Simulation summary

1. Cd2GeS4 (I-42m): r2SCAN meta-GGA r2SCAN-BTE κl ∥ a at 300 K 3.61 W/(m K), κ_lat,b (300 K, BTE, r2SCAN) 3.61 W/(m K), phonon thermal conductivity along the c axis at 300 K from r2SCAN Boltzmann transport calculations 5.46 W/(m K), mean free path above which phonons carry half of the heat at 300 K (Boltzmann transport, r²SCAN) 85.4 nm, average lattice thermal conductivity κL at 300 K without isotope scattering (Boltzmann transport equation, r2SCAN) 4.30 W/(m K), relative weight of four-phonon processes in the scattering of heat-conducting phonons at 300 K (r2SCAN Boltzmann transport) 20.7 %
2. chalcopyrite BeSnAs2: r2SCAN+rVV10 r2SCAN-BTE κl ∥ a at 300 K 26.31 W/(m K), κ_lat,b (300 K, BTE, r2SCAN) 26.31 W/(m K), phonon thermal conductivity along the c axis at 300 K from r2SCAN Boltzmann transport calculations 22.74 W/(m K), mean free path above which phonons carry half of the heat at 300 K (Boltzmann transport, r²SCAN) 244.0 nm, average lattice thermal conductivity κL at 300 K without isotope scattering (Boltzmann transport equation, r2SCAN) 26.83 W/(m K), Γ_4ph/Γ_total of heat-carrying phonons (r2SCAN+vdW, 300 K) 7.7 %
3. Ba3SrMg2Si4O14 (Cm): r2SCAN meta-GGA r2SCAN-BTE κl ∥ a at 300 K 3.07 W/(m K), κ_lat,b (300 K, BTE, r2SCAN) 2.96 W/(m K), phonon thermal conductivity along the c axis at 300 K from r2SCAN Boltzmann transport calculations 2.14 W/(m K), mean free path above which phonons carry half of the heat at 300 K (Boltzmann transport, r²SCAN) 35.1 nm, average lattice thermal conductivity κL at 300 K without isotope scattering (Boltzmann transport equation, r2SCAN) 2.74 W/(m K), relative weight of four-phonon processes in the scattering of heat-conducting phonons at 300 K (r2SCAN Boltzmann transport) 7.2 %
4. MgZn2Se3 (Cc): r2SCAN meta-GGA r2SCAN-BTE κl ∥ a at 300 K 12.01 W/(m K), κ_lat,b (300 K, BTE, r2SCAN) 10.71 W/(m K), phonon thermal conductivity along the c axis at 300 K from r2SCAN Boltzmann transport calculations 11.87 W/(m K), mean free path above which phonons carry half of the heat at 300 K (Boltzmann transport, r²SCAN) 153.1 nm, average lattice thermal conductivity κL at 300 K without isotope scattering (Boltzmann transport equation, r2SCAN) 11.89 W/(m K), relative weight of four-phonon processes in the scattering of heat-conducting phonons at 300 K (r2SCAN Boltzmann transport) 13.9 % [experiment: MgZn2Se3 (alloy, P63mc): thermal conductivity 2.287 W/(m K) (295 K, photopyroelectric calorimetry)]
5. Sc7In3N2 (Cmmm): r2SCAN meta-GGA (remark: without scattering by electrons; metallic, and in good metals electrons carry most of the heat; the lattice part leaves out scattering by electrons, so may be too high) r2SCAN-BTE κl ∥ a at 300 K 8.50 W/(m K), κ_lat,b (300 K, BTE, r2SCAN) 4.28 W/(m K), phonon thermal conductivity along the c axis at 300 K from r2SCAN Boltzmann transport calculations 8.60 W/(m K), average lattice thermal conductivity κL at 300 K without isotope scattering (Boltzmann transport equation, r2SCAN) 7.14 W/(m K), r2SCAN-BTE phonon thermal conductivity at 300 K, maximised over all directions 8.60 W/(m K)
6. Pr2C2Te (C2/c): r2SCAN meta-GGA (remark: without scattering by electrons; metallic, and in good metals electrons carry most of the heat; the lattice part leaves out scattering by electrons, so may be too high) r2SCAN-BTE κl ∥ a at 300 K 3.43 W/(m K), κ_lat,b (300 K, BTE, r2SCAN) 2.02 W/(m K), phonon thermal conductivity along the c axis at 300 K from r2SCAN Boltzmann transport calculations 2.30 W/(m K), average lattice thermal conductivity κL at 300 K without isotope scattering (Boltzmann transport equation, r2SCAN) 2.63 W/(m K), r2SCAN-BTE phonon thermal conductivity at 300 K, maximised over all directions 3.47 W/(m K)
7. beta-sodium gallate: r2SCAN+rVV10 r2SCAN-BTE κl ∥ a at 300 K 7.85 W/(m K), κ_lat,b (300 K, BTE, r2SCAN) 10.89 W/(m K), phonon thermal conductivity along the c axis at 300 K from r2SCAN Boltzmann transport calculations 9.61 W/(m K), mean free path above which phonons carry half of the heat at 300 K (Boltzmann transport, r²SCAN) 46.6 nm, average lattice thermal conductivity κL at 300 K without isotope scattering (Boltzmann transport equation, r2SCAN) 9.51 W/(m K), relative weight of four-phonon processes in the scattering of heat-conducting phonons at 300 K (r2SCAN Boltzmann transport) 8.5 %
8. Cu2CdGeTe2S2 (C2): r2SCAN meta-GGA r2SCAN-BTE κl ∥ a at 300 K 3.75 W/(m K), κ_lat,b (300 K, BTE, r2SCAN) 3.87 W/(m K), phonon thermal conductivity along the c axis at 300 K from r2SCAN Boltzmann transport calculations 3.84 W/(m K), mean free path above which phonons carry half of the heat at 300 K (Boltzmann transport, r²SCAN) 122.7 nm, average lattice thermal conductivity κL at 300 K without isotope scattering (Boltzmann transport equation, r2SCAN) 3.79 W/(m K), relative weight of four-phonon processes in the scattering of heat-conducting phonons at 300 K (r2SCAN Boltzmann transport) 13.0 %